Simulation summary

formula & symmetry & system & experimental value & theory & remark & largest single-site spin moment (m$_{max}$) [μ_B] \\
\hline
Cu2CoSnSe4 & I-42m & - & - & DFT-PBEsol & - & 1.839 \\
V$_2$CdBr$_6$ & C2/m & - & - & r²SCAN+D3(BJ)-ATM & not the ground state & 2.709 \\
RbCuMnTeS & C2221 & - & - & DFT (LDA) & not the ground state & 3.994 \\
InMnF$_3$(100) surface & Ama2 & 6.1 Å thin film & - & DFT-PBEsol & not the ground state & 4.140 \\
Li2SiO3 & Cmc21 & neutral Si vacancy, 36-atom cell & - & DFT-PBEsol & doubtful & 0.720 \\
Sr2NiO3Cl & - & (100) film, about 8 Å thick, with Mn for the outermost Ni & - & DFT (LDA) & - & 3.022 \\
Sr$_2$Cr$_3$As$_2$O$_2$ & C2 & - & Sr2Cr3As2O2 (I4/mmm): ordered moment 2.68 μB (for Cr, neutron powder diffraction) & HSE12 & - & 3.600 \\
CoCu3Al & I4mm & (110) surface, 7.5 Å film & - & hybrid DFT (HSE06) & doubtful: the result may owe much to the strain of another method's geometry & 2.264 \\
scandium chromite(001) surface & Pnma & 10.0 Å thin film & - & DFT-PBEsol & not the ground state & 2.408 \\
lenaite (silver iron sulfide) & - & Pb dopant on an Ag site ($\mathrm{Pb_{Ag}}$), site fraction 1/16 & - & PBE0 & - & 3.738 \\
CsCrSe$_2$ & R$\bar{3}$m & - & - & TASK & - & 3.569 \\
tetragonal strontium hafnate & - & Ir dopant on a Sr site ($\mathrm{Ir_{Sr}}$), site fraction 1/6 & - & DFT-PBEsol & doubtful & 1.926 \\
Rb$_2$CrH$_5$ & P4/mmm & - & - & r²SCAN+rVV10 & not the ground state & 2.351 \\
Na$_5$NpO$_6$ & C2/m & neutral Np on the Na site ($\mathrm{Np_{Na}}$) (site 2 of 3), simulation box of 36 atoms & - & DFT-PBEsol & doubtful & 1.960 \\
RbCoO$_6$I & P312 & - & - & hybrid DFT (HSE06) & - & 1.034 \\
Cs$_2$CuMnCl$_6$ & I4/mmm & - & - & r²SCAN+rVV10 & - & 4.238 \\
Hg$_6$Zn$_{11}$FeSe$_{18}$ & P31m & - & - & hybrid DFT (HSE06) & - & 3.535 \\
Sr$_3$CaIrO$_6$ & R$\bar{3}$c & - & - & hybrid DFT (HSE06) & - & 0.701 \\
Ga$_2$V$_2$O$_7$ & C2/m & - & - & r²SCAN+rVV10 & - & 0.820 \\
americium(III) chloride(0001) surface & P6$_3$/m & 4.1 Å thin film & - & DFT-PBEsol & doubtful: the result may have an error that comes from the set-up or the analysis & 5.724 \\
La$_2$ZnCrO$_6$(11$\bar{2}$0) surface & R$\bar{3}$ & 8.3 Å thin film & - & hybrid DFT (HSE06) & - & 1.750 \\
CuInW2O8 & P2 & neutral W interstitial, 24-atom cell & - & r²SCAN+rVV10 & doubtful: differences from other cells or methods may come from unequal k-meshes, smearings or other settings & 0.863 \\
VPO$_4$F & C2/c & - & - & Hartree-Fock & - & 1.004 \\
NaVF$_4$(001) surface & P2$_1$/c & 7.3 Å thin film & - & DFT-PBEsol & - & 1.620 \\